Computed values

| Formula | Space group | System | Method | Average volume per atom [Å^3/atom] | measured |
|---|---|---|---|---|---|
| beryllia | Pbam | - | r2SCAN+rVV10 | 6.9 | BeO (P63mc): volume = 6.90 Å³/atom (diffraction) |
| BeCuLa3S6 | P6_3 | - | r2SCAN | 25.1 | - |
| Ni2SrRaSi2 | Pmc2_1 | - | r2SCAN | 24.1 | - |
| Ni31Ge5Si7 | P321 | - | PBEsol | 10.9 | - |
| TlAcGe | Imma | - | r2SCAN | 29.6 | - |
| ZnK2O2 | Ibam | - | r2SCAN | 16.7 | - |
| rock-salt rubidium fluoride | Fm-3m | - | r2SCAN | 22.4 | volume = 22.43 Å³/atom (diffraction) |
| BeEu2SiF2 | R3m | - | r2SCAN | 17.9 | - |
| palladium dioxide | P-3m1 | - | rev-vdW-DF2 | 11.5 | - |
| PbCuY | F-43m | - | r2SCAN | 23.2 | - |
| Na2BaCe2As4 | R-3m | - | r2SCAN+rVV10 | 27.7 | - |
| TiNbN2 | R-3m | - | r2SCAN | 10.1 | - |
| MgYI5 | I4/m | - | r2SCAN+rVV10 | 40.0 | - |
| Pd2Sr3As3 | Cmcm | - | r2SCAN | 24.6 | - |
| gallium oxychloride | Pca2_1 | - | r2SCAN+rVV10 | 19.5 | - |
| BeCN2 | Pmc2_1 | - | r2SCAN | 10.5 | - |
| GaRhPt2 | P4/nmm | - | PBE | 14.9 | - |
| lithium scandium tetrafluoride | I4_1/a | - | r2SCAN | 10.3 | - |
| rubidium azide | R-3m | - | r2SCAN | 23.6 | - |
| Ni11Zr9 | I4/m | - | r2SCAN | 15.9 | volume = 16.13 Å³/atom (diffraction) |
| rhombohedral lanthanum oxyfluoride | - | - | r2SCAN+rVV10 | 16.4 | volume = 15.96 Å³/atom (diffraction) |
| Zn4Cu4La3 | Immm | - | r2SCAN | 19.5 | - |
| CaLiSb | Pnma | - | r2SCAN | 24.6 | - |
| Cd2AsCl2 | P21/c | - | r2SCAN | 26.1 | volume = 25.63 Å³/atom (diffraction) |
| YbK2I2Br2 | Pbam | spin-paired calculation | r2SCAN+rVV10 | 38.2 | - |
| FeCuBa2O5 | Pmc2_1 | - | r2SCAN+U | 14.1 | - |
| RuSi37 | R3 | - | r2SCAN | 20.1 | - |
| CuScSe2 | P3m1 | - | r2SCAN | 20.9 | - |
| KLuSnO4 | P21/c | - | r2SCAN+rVV10 | 13.5 | - |
| Rh4As3Te2 | R3m | - | r2SCAN | 19.7 | - |
| Pd8Zr4Lu3 | I4mm | - | r2SCAN | 18.9 | - |
| RhNi7Th2P | Amm2 | - | r2SCAN | 14.6 | - |